DFT (PBEsol) gives BiTaO4 (P2/c) (on the lattice of InTaO4) a bulk modulus of 96 GPa.
DFT (PBEsol) predicts that K$_2$SrMnV$_2$O$_8$ (P$\bar{3}$m1) has a mean electron effective mass of 1.65 electron masses.
DFT (PBEsol) predicts that Fe3NiSi4 (R3) (at 5 GPa) has a net magnetic moment of 0.25 μB per atom.
WC predicts that MgLuCu2 (Fm-3m) has a density of states within about 0.2 eV of the Fermi level of 0.682 states/eV per atom and a mean Fermi velocity of 5.351 10⁵ m/s.
BEEF-vdW gives Al6PSb5 (Pmmm) (at 4.5 GPa) a density of states within about 0.4 eV of the Fermi level of 0.470 states/eV per atom.
vdW-DF2 predicts that Sr4Sb2Se (I4/mmm) (remark: without LO-TO splitting) has a highest zone-center phonon frequency of 249 cm⁻¹.
Experimentally, unstrained TaGe2 (P6222) has a volume of 15.79 Å³/atom (diffraction). r2SCAN meta-GGA predicts that TaGe$_2$ (Pnma) (uniaxially strained by +0.5% along [100]) has a volume of 16.9 Å³ per atom.
HSE06 hybrid DFT gives ordered AlSb$_{0.5}$P$_{0.5}$ (I$\bar{4}$2d) (at p = 2 GPa) a theoretical smallest direct gap of 1.353 eV and a median energy of the optical transitions of 5.077 eV.
HSE06 hybrid DFT predicts that NbCoCu$_4$ (F$\bar{4}$3m) ((001) plane strained biaxially by -3%) has an energy relative to the unstrained cell of 24.05 meV/atom and a mean in-plane stress, positive in tension of -10.95 GPa.
HSE06 hybrid DFT predicts that VPd$_5$Te (P4/mmm) (uniaxially strained by -0.75% along [001]) has a net magnetic moment of 0.00 μB per atom.
HSE12 predicts that Pb$_4$Sn$_3$S$_7$ (Imm2) (uniaxially strained by -1.5% along [100]) has a volume of 25.5 Å³ per atom.
mTASK gives NaLiRaSnSe$_4$ (I$\bar{4}$) a median energy of the optical transitions of 7.633 eV.
HSE06 hybrid DFT predicts that NaAg$_2$AlF$_6$ (Fm$\bar{3}$m) (at p = 1.5 GPa) has a volume of 12.5 Å³ per atom.
DFT (PBEsol) gives TaMo$_3$Pt$_2$Co$_2$ (Fmm2) a formation energy of -0.23 eV per atom.
r2SCAN meta-GGA gives Pt$_2$Co$_5$Ni$_3$ (P3m1) (at p = 10 GPa) a net magnetic moment of 1.18 μB per atom.
r2SCAN meta-GGA predicts that SnReTe$_4$ (P2/m) has a density of states within about 0.2 eV of the Fermi level of 0.438 states/eV per atom.